Simulation summary

trigonal Hg2SeTe2Zn (P3m1, #156)
functional: r²SCAN
lattice constant a: 4.437 Å
lattice constant c: 10.98 Å
density: 7.102 g/cm³
mean distance to the nearest neighbour: 2.696 Å
shortest distance from Hg to its first shell of neighbours: 2.667 Å
longest distance from Hg to its first shell of neighbours: 2.801 Å

Ti2GeN (P63/mmc)
functional: OFR2
formation energy: -1.3 eV per atom

cubic CuS4Zn3 (P-43m, #215), +2% axial strain in the [111] direction
functional: PBEsol+DMFT
largest lasting moment of a d shell in the paramagnet: 0.056 μB
largest instantaneous moment of a d shell: 0.462 μB
mass enhancement of the quasiparticles: 1.030

Ba2HfOS3 (Immm), +1% biaxial strain in the (001) plane
functional: vdW-DF-cx
energy relative to the unstrained cell: 2.999 meV/atom
mean in-plane stress, positive in tension: 1.960 GPa

orthorhombic AlCoRuTa (Pmmm, #47)
functional: DFT-LDA
magnetic moment: 0.1 μB per atom

tetragonal CdPb2STe2 (I4/mmm, #139)
functional: HSE
computed band gap: 0.5 eV

Hf2MoIn (P4/mmm)
functional: OFR2
density of states within about 0.2 eV of the Fermi level: 0.535 states/eV per atom
mean Fermi velocity: 4.309 10⁵ m/s

davemaoite (monocalcium silicate) (Pm-3m, #221), under 9 GPa pressure
functional: GGA-PBEsol
volume: 9 Å³ per atom
experiment: CaSiO3 (P-1) at ambient pressure: volume = 13.23 Å³/atom (diffraction)